At the PBEsol level, Zr2HfSiO8 in Pmm2, No. 25 shows a formation energy of -3.09 eV/atom.
According to r2SCAN, AuNaC2N2 in R-3, No. 148 (at 2.5 GPa) has a V/N of 15.7 Å^3/atom.
According to LDA, CaSbCl in Fmmm, No. 69 (remark: without LO-TO splitting) has an ω_max(Γ) of 272 cm^-1.
According to PBE, Cr4OSe3Cl4 in Pmm2, No. 25 has a magnetization M of 1.00 μB/atom.
According to r2SCAN, ordered Hg0.5Zn0.5S in Cm, No. 8 (+3% uniaxial strain along [010]) has a directional harmonic mean hole mass ⟨1/m_h*⟩⁻¹ of 0.308 m0, a total energy per atom referenced to zero strain of 3.726 meV atom⁻¹ and a σ_uniaxial (tensile > 0) of 1.762 GPa.
At the r2SCAN level, a sheet of LuCl3 shows an EA of 2.73 eV.
According to PBE+U, V4Fe3CaO12 in C2/m, No. 12 has a max. atomic spin moment m_s of 3.730 Bohr magnetons.
At the PBEsol level, sodium metagermanate in Cmc2_1, No. 36 shows a V/N of 14.0 Å^3/atom. In experiments on it, the volume is 13.83 Å³/atom (diffraction).